tetragonal MgS (P4mm) was studied in r²SCAN, where its density equals 2.56 g/cm³, its energy above competing phases equals 56 meV/atom and its cohesive energy equals 3.95 eV/atom. In experiments on MgS (Fm-3m), the cohesive energy is 4 eV per atom (from formation heats). In experiments on MgS (cubic, Fm-3m), the density is 2.68 g/cm³ (theoretical density).

Within HSE, monoclinic ordered CuGa0.4Al0.6O2 (C2/m) is found to have a calculated band gap of 3.08 eV.

Within r2SCAN+rVV10, a (0001)-oriented trigonal Sb2P4O15 surface (P-3) is found to have a semilocal ionisation energy of 10.31 eV and a semilocal electron affinity of 7.86 eV.

anatase TiO2 was studied in r2SCAN+U, where its bulk modulus equals 198 GPa. In the lab, it shows a bulk modulus of 179 GPa (anatase, isothermal, high-pressure compression).

a (0001)-oriented rhombohedral Ir3TiPb4O14 surface (R-3m) was studied in r²SCAN, where its surface energy equals 1.14 J/m2.

Within r²SCAN, Ni17Rh2O20 (P-1) is found to have a density of 6.95 g/cm³, an energy above competing phases of 35 meV/atom and a cohesive energy of 4.86 eV/atom.

C40 CrSi2 (P6222) was studied in r²SCAN, where its shear modulus equals 176 GPa and its Young's modulus equals 416 GPa. Measurements on it find a shear modulus of 153.3 GPa (single crystal) and a Young's modulus of 347 GPa.

a (10-10)-oriented Ni3Sn-type InNi3 surface was studied in r2SCAN+rVV10, where its work function equals 4.45 eV.